First-principles data

Compound, Symmetry, Case, Theory, Remark, Result, experimental value
anti-K2NiF4-type Ca4Sb2O, -, -, r2SCAN, -, density 3.90 g/cm³; energy above competing phases -71 meV/atom; cohesive energy 4.18 eV/atom, -
MgAg5Zn4, C2/m, -, r2SCAN, -, formation energy -0.06 eV/atom, -
MgNiSn, F-43m, -, r2SCAN, -, width of the hyperbolic range of photon energy 0.00 eV; chroma C* 13; lightness L* 77; redness a* 4; yellowness b* 12; least plasma energy over polarisations 7.04 eV, -
MgCrF6, R-3, -, "derived from harmonic phonons (r2SCAN+U, with PBE+U's Born charges)", -, harmonic heat capacity per volume at 298 K by r2SCAN+U 2.75 MJ/(m³·K), -
YbRu2Si2, I4/mmm, -, r2SCAN, -, largest atomic moment 0.36 μB; magnetisation 0.00 T; size of the spin polarisation at Fermi level 0.0 %; lead of parallel spins over the best other order -8 meV per magnetic atom, -
B2 PdAl, Pm-3m, -, r2SCAN+rVV10, -, volume 14.1 Å³/atom, -
RbGaO2, I-42d, -, HSE06, -, calculated least direct gap 4.89 eV, -
LiPt2Ag2, R-3m, -, r2SCAN, -, formation energy -0.28 eV/atom, -
mercury tungstate (HgWO4), C2/c, -, HSE06, without LO-TO splitting, highest zone-center phonon frequency 977 cm-1, "highest zone-centre phonon 924 cm⁻¹ (powder, Raman scattering at ambient pressure)"
Zn3SbBr3, Pm, -, r2SCAN+rVV10, -, formation energy -0.62 eV/atom, -
Na2SrZnSb2, Pmn21, -, r2SCAN, -, formation energy -0.71 eV/atom, -
RaAc2Te3S3, Pmmn, "wavelength: 1064, thickness: 10", "r2SCAN, for the best-conducting or the mean polarisation", -, energy of the lowest plasmon for the best-conducting or the mean polarisation 2.65 eV, -
AlSi3As, Cc, -, "a calculation of effective masses (r2SCAN on HSE06's structure, without spin-orbit coupling)", -, distance from the holes' edge to the other spin's 0.00 eV; mean mass of the heavier carrier in r2SCAN 0.34 mₑ, -
antimony phosphate (SbPO4), P21/m, start: r²SCAN, G₀W₀@r2SCAN, -, least direct gap by G0W0 from r2SCAN 7.08 eV; excess of the least direct gap over the band gap by G0W0 from r2SCAN 0.42 eV, -
Sn2SeS, R3m, -, HSE06, -, calculated band gap 0.38 eV, -
K3AlO3, C2/m, -, r2SCAN, -, density 2.66 g/cm³; energy above competing phases -20 meV/atom; cohesive energy 4.27 eV/atom, -